Calculated properties

r2SCAN run on Ba2HfS4 (#139) (remark: without LO-TO splitting) finished: highest zone-center phonon frequency = 359 cm⁻¹
AM05 run on Pt2Ta (#63) finished: volume = 15.7 Å³ per atom [experiment: volume = 15.90 Å³/atom (diffraction)]
PBEsol run on Au2Cu2SnSb (I4mm), -2% biaxial strain in the (001) plane finished: density of states within about 0.2 eV of the Fermi level = 0.326 states/eV per atom, energy relative to the unstrained cell = 3.691 meV/atom, mean in-plane stress, positive in tension = -1.866 GPa
Tersoff (force field) run on zinc-blende GeSi (#216), +1.5% uniaxial strain along [110] (remark: without LO-TO splitting) finished: highest zone-center phonon frequency = 445 cm⁻¹ [experiment: Si0.5Ge0.5 (diamond-type random alloy, Fd-3m): highest zone-centre phonon = 490 cm⁻¹ (film, 300 K, Raman scattering)]
DD-PBE0 run on Cd2MgS2Te (#119) finished: calculated smallest direct gap = 2.037 eV
SevenNet-0 (machine-learned potential) run on AuIn2Rh (#123) finished: bulk modulus = 114 GPa
HSE06 run on Fe2Pd (#65) finished: net magnetic moment = 2.23 μB per atom
r2SCAN run on NbTa (#227) finished: bulk modulus = 189 GPa
r2SCAN run on Al3InSb4 (#25) finished: volume = 30.8 Å³ per atom
PBEsol run on CdMg4S2Se3 (#160) finished: calculated band gap = 2.01 eV
PET-MAD-S 1.6 (machine-learned potential) run on BCuPt2 (#74) finished: elastic Debye temperature = 229.5 K
HSE06 run on L12 Au3Cu finished: volume = 16.3 Å³ per atom [experiment: volume = 15.58 Å³/atom (diffraction)]
r2SCAN run on Li3Tl (#225), +1% biaxial strain in the (111) plane finished: density of states within about 0.2 eV of the Fermi level = 0.368 states/eV per atom, mean Fermi velocity = 9.009 10⁵ m/s, energy relative to the unstrained cell = 0.695 meV/atom, mean in-plane stress, positive in tension = 0.603 GPa
GFN1-xTB (tight binding) run on NbWSSe3 (P3m1), at 8 GPa (remark: without LO-TO splitting) finished: highest zone-center phonon frequency = 424 cm⁻¹
PBEsol run on AgK2Sb (#63), -2.25% uniaxial strain along [100] finished: energy relative to the unstrained cell = 2.046 meV/atom, uniaxial stress, positive in tension = -0.898 GPa
r2SCAN run on CaBi (P63/mmc), -0.8% biaxial strain in the (0001) plane finished: density of states within about 0.2 eV of the Fermi level = 0.334 states/eV per atom, mean Fermi velocity = 7.932 10⁵ m/s, mean in-plane stress, positive in tension = -0.696 GPa
SevenNet-0 (machine-learned potential) run on AsCu2Ge4Sb5 (#8) finished: volume = 27.6 Å³ per atom
HSE06 run on NiSi (nickel monosilicide) (#59), +1.5% shear strain between [010] and [100] finished: lowest optical phonon at the zone centre (negative if imaginary) = 185.4 cm⁻¹
PBEsol run on Pb3Se3TeZn (#160) (remark: doubtful: this method may have relaxed the cell to another structure than the given one; without LO-TO splitting) finished: highest zone-center phonon frequency = 150 cm⁻¹
HSE06 run on GaLiS4Sn (#82) finished: mean electron effective mass = 0.39 electron masses
HSE03 run on Rh4Ni (I4/m), at 2.5 GPa finished: volume = 12.9 Å³ per atom
HSE06 run on AlCd2Zn3 (#166) finished: density of states within about 0.2 eV of the Fermi level = 0.286 states/eV per atom
optPBE-vdW run on BaMgAu2Zn2 (C2/m) finished: density of states within about 0.4 eV of the Fermi level = 0.459 states/eV per atom
r2SCAN run on AlFe3Ge2 (#65) finished: density of states within about 0.4 eV of the Fermi level = 0.443 states/eV per atom, spin polarisation near the Fermi level = -20.42 %, highest zone-centre vibration of the computed cell = 385.6 cm⁻¹, largest spin moment on one atom = 2.232 μB